r2SCAN gives neutral Ne in an interstitial position in AgAl in P21/m, No. 11 (supercell size: 32 atoms) a displacement d_max of the most displaced host atom of 0.414 Å.
vdW-DF2 gives MnCuPt8Pd6 in Cmmm, No. 65 (remark: doubtful: it includes the strain energy of another functional's geometry) a formation energy from the elements of 0.08 eV per atom.
PBEsol+DMFT predicts that NbW4 in C2/m, No. 12 has a max. long-lived d moment (PM state) of 0.041 μB, a largest instantaneous d-electron local moment of 1.698 μB and a mass enhancement m*/m of 1.016.
PBEsol gives In substituting for Al (next to 4 Co and 4 Fe) in Fe3CoAl4 in P4/mmm (1 in 16) a lattice parameter a of 2.857 Å, a lattice parameter c of 11.44 Å, an average nearest-neighbor distance at the 8-coordinate dopant site of 2.552 Å and a relative change in volume per atom of 1.921 %.
PBEsol+SOC gives the MnCo4Ge6 (0 0 1) surface in I-42m, No. 121 (d_slab = 4.3 Å) a WF of 4.94 eV.
LDA+U predicts that tetragonal lanthanum vanadate in I41/amd, No. 141 has a calculated largest gap near E_F of 3.242 eV and a calculated energy of the lowest unoccupied state relative to the highest occupied state of 3.242 eV. In experiments on LaVO4 (P21/c), the optical gap is 3.4 eV (roughly, from a Tauc plot that assumes an indirect gap, at room temperature, by diffuse reflectance, on a polycrystal).
LDA gives Al substituting for Zn in RhPt2Zn4 in I4/mmm (25% Al) an average DOS within approximately ±0.4 eV of the Fermi level of 0.268 states/eV per atom.
PBEsol gives In substituting for Sn (site 3 of 3) in Ru5Sn7 in I4mm, No. 107 (1 in every 21 substituted) an average DOS within approximately ±0.4 eV of the Fermi level of 0.696 states/eV per atom.